AgTa2F12 (P-1): theory against experiment

Volume
- calculated, HSE06+D3(BJ): 15.03 Å³/atom
- calculated, DFT-LDA: 12.86 Å³/atom
- calculated, vdW-DF3-opt2: 14.63 Å³/atom
- calculated, r²SCAN+D3(BJ): 14.34 Å³/atom
- calculated, rVV10: 14.65 Å³/atom
- calculated, rev-vdW-DF2: 14.65 Å³/atom
- calculated, r²SCAN+rVV10: 13.93 Å³/atom
- calculated, r²SCAN+D4: 14.43 Å³/atom
- expt.: 14.84 Å³/atom (diffraction)